Computed values

hexagonal barium disilicide (space group P6/mmm), -1% biaxial strain in the (11-20) plane; MS-B86bl; electronic DOS in a window of about ±0.2 eV centered on the Fermi energy: 0.549 states/eV per atom; mean Fermi velocity ⟨v_F⟩: 5.804 10⁵ m/s; strain-induced change in total energy: 1.221 meV atom⁻¹; mean biaxial stress (tension positive): -0.854 GPa
trigonal Hf₃SnCGe₃ (space group P3m1), on the lattice of SnPb3CGe3; PBEsol; electronic DOS in a window of about ±0.2 eV centered on the Fermi energy: 0.286 states/eV per atom
Cu3BiS4 (space group P-43m); PET-OMAD-S (machine-learned potential); minimum optical phonon frequency ω_min at the Γ point (imaginary modes negative): 52.97 cm⁻¹
trigonal Zn₂Fe₂Ge (space group P-3m1); HSEsol; magnetic moment per atom: 1.1 μ_B/atom
hexagonal IrCsS₂ (space group P6₃/mmc); PBEsol; E_f: -0.8 eV per atom
tetragonal CrCu₂S₄ (space group I-42m), at 2 GPa; M11-L; computed minimum vertical band gap: 0.838 eV
zinc-blende ZnTe, -1.6% uniaxial strain along [111]; PBEsol; minimum optical phonon frequency ω_min at the Γ point (imaginary modes negative): 183.5 cm⁻¹
delafossite silver aluminate (space group R-3m), +1.5% biaxial strain in the (10-10) plane; PBEsol; computed VBM–CBM gap: 1.3 eV; vs measured: unstrained AgAlO2 (3-layer polytype, R-3m): band gap 3.2 eV (powder, diffuse reflectance)
triclinic Sn₄Zn₃MgAs₈ (space group P1); PBEsol; bulk modulus K: 58 GPa
hexagonal vanadium monoselenide (space group P6₃/mmc), -0.8% biaxial strain in the (0001) plane; TPSS (remark: not the ground state); electronic DOS in a window of about ±0.2 eV centered on the Fermi energy: 0.605 states/eV per atom; mean Fermi velocity ⟨v_F⟩: 2.657 10⁵ m/s; spin polarization around the Fermi energy: 36.66 %; max. atomic spin moment m_s: 2.386 Bohr magnetons
B2 MnNi (space group Pm-3m), +1.6% uniaxial strain along [110]; r²SCAN-L; atomic volume: 12 A^3/atom; vs measured: unstrained MnNi (Pm-3m): volume 13.23 Å³/atom (diffraction)
tetragonal GaCo₂Sc₃ (space group P4/mmm), -2.4% uniaxial strain along [001]; PBEsol (remark: doubtful); strain-induced change in total energy: 2.842 meV atom⁻¹